First-principles data

HoBiSe$_{3}$ [No. 160]
functional: r2SCAN+rVV10
modulus of rigidity (G): 21 GPa
tensile modulus: 52 GPa

(0 0 1)-oriented CaHf$_{2}$Ir$_{3}$ surface [No. 123]
functional: PET-MAD
E$_{ads}$(H$_{2}$O, molecular) (MLIP energies and geometries): -0.83 eV

SrSn [No. 63]
functional: r2SCAN+rVV10
atomic volume: 34 Å³ per atom
experiment: volume 34.25 Å³/atom (diffraction)

Ca$_{3}$Zn$_{2}$Ga [No. 15]
functional: DFT (r2SCAN)
enthalpy of formation: -0.3 eV/atom

Cu$_{2}$GaBSe$_{4}$ [No. 82]
functional: HSEsol
theoretical energy gap: 2.2 eV

Ba$_{2}$Mg(BO$_{3}$)$_{2}$ [No. 166]
functional: r2SCAN+U ΔSCF, scaled to measurement
first 4f-to-5d absorption energy E$_{abs}$ of Ce(III): 4.14 eV
5d-to-4f radiative transition energy of trivalent cerium: 3.39 eV

ordered MgTe$_{0.75}$S$_{0.25}$ [No. 25], Bi$_{\mathrm{Te}}$ center
functional: r2SCAN+rVV10, against HSE06's band edges
donor level below the CBM: 2.03 eV
E$_{A}$ − E$_{V}$: 1.42 eV
deepest defect transition level, from the nearer of the VBM and CBM: 1.23 eV

ordered Hf$_{0.5}$Zr$_{2}$Ti$_{0.5}$Si$_{2}$ [No. 83]
functional: DFT (r2SCAN)
modulus of rigidity (G): 100 GPa
tensile modulus: 243 GPa